O4Tl3V (Imm2); r2SCAN meta-GGA; magnetization M 0.00 Bohr magnetons per atom
BiCuO2 (P21/m); r2SCAN meta-GGA; ρ_calc 7.83 g cm⁻³; formation energy ΔEcp relative to the most competing phases 49 meV atom⁻¹; cohesive energy 3.93 eV atom⁻¹
CaLiO4V (Cmcm); r2SCAN meta-GGA; heat of formation -2.79 eV atom⁻¹
LiIr (P-6m2); r2SCAN meta-GGA; ρel-ph (T = 300 K, lowest-resistivity direction) 6.66 μΩ·cm; ratio of the largest to the smallest principal resistivity 286.08; phonon contribution to the resistivity at 77 K (Ziman formula, r2SCAN meta-GGA) 1.76 μΩ·cm; phonon-limited temperature coefficient of resistivity α (r2SCAN, 300 K) 0.35 % per K; Drude momentum relaxation time at T = 300 K calculated with r²SCAN 9.4 fs; plasma energy ħω_p (r2SCAN) 7.23 eV
CsO6TeV (C2); HSE06 hybrid DFT; mean atomic volume 14.1 Å^3/atom
Ba3Hf2O7 (I4/mmm); r²SCAN with independent particles and HSE06's gap, at long wavelengths; independent-particle birefringence Δn in the long-wavelength limit 0.023; static refractive index in the independent-particle approximation 1.98
CaTe3 (Im-3m); r²SCAN, for the best-conducting or the mean polarisation; first plasmon energy Ep (best-conducting or mean polarisation) 3.15 eV
LiZnBO3 (P-1); HSE06 hybrid DFT; theoretical min. direct gap 5.75 eV
Ge2P2Sr (P42mc); r2SCAN meta-GGA; heat of formation -0.57 eV atom⁻¹
L12-ordered Au3Cu; r2SCAN meta-GGA; magnetization M 0.00 Bohr magnetons per atom
HScSi (Cmcm); r2SCAN meta-GGA; heat of formation -0.64 eV atom⁻¹
Ca2Ge (Fm-3m); r2SCAN meta-GGA; high-frequency dielectric constant ε∞ (r2SCAN) 9.80
alpha-ZnP2 (P43212); r2SCAN meta-GGA; mean atomic volume 19.6 Å^3/atom [observed: volume 19.99 Å³/atom (diffraction)]
AsCdRb (P4/nmm); r²SCAN+rVV10; ρ_calc 5.24 g cm⁻³; formation energy ΔEcp relative to the most competing phases -97 meV atom⁻¹; cohesive energy 2.28 eV atom⁻¹
Al2Ba3Sn2 (Immm); r2SCAN meta-GGA; ρel-ph (T = 300 K, lowest-resistivity direction) 52.40 μΩ·cm
BaO2Pd (Cmcm); r²SCAN+rVV10; theoretical energy gap 0.94 eV
Tl2HfF6 (P-3m1); r2SCAN meta-GGA; heat of formation -3.17 eV atom⁻¹
I6Na2Pt (P-31m); r²SCAN+rVV10; heat of formation -0.71 eV atom⁻¹
RbSrSb (Pnma); HSE06+D3; magnetization M 0.00 Bohr magnetons per atom
GeO6Sb2 (P312); r2SCAN meta-GGA; hole effective mass in the heaviest direction 0.66 mₑ; splitting between the top two valence bands at the VBM 2.24 eV; smallest splitting between the lowest and next conduction bands near the conduction band minimum 1.58 eV; minimum energy spacing between the highest and second-highest valence bands near the band edge 2.05 eV
β-O5PV (Pnma), temperature: 300; DFT (PBEsol); lattice thermal conductivity along the most conductive direction at 300 K from the Boltzmann transport equation with PBEsol 6.98 W/m-K; average lattice thermal conductivity of the isotopically pure crystal at 300 K (BTE, PBEsol) 4.52 W/m-K; τ_4ph⁻¹/τ_tot⁻¹ of heat-carrying modes (300 K, BTE, PBEsol) 23 %; Λ50 (PBEsol phonon BTE, 300 K) 9.1 nm; κ_lat (a axis, 300 K, PBEsol BTE) 5.06 W/m-K; lattice thermal conductivity along the b axis at 300 K from the Boltzmann transport equation with PBEsol 6.98 W/m-K
CaNbO3 (Imma); r2SCAN meta-GGA; ρ_calc 4.87 g cm⁻³; formation energy ΔEcp relative to the most competing phases 81 meV atom⁻¹; cohesive energy 6.45 eV atom⁻¹; total density of states (TDOS) at EF 0.32 per eV per atom
Cu3Lu5NiY (P4mm); DFT (PBEsol); magnetization M 0.00 Bohr magnetons per atom
BaIn4 (I4/mmm); r2SCAN meta-GGA; theoretical energy gap 0.00 eV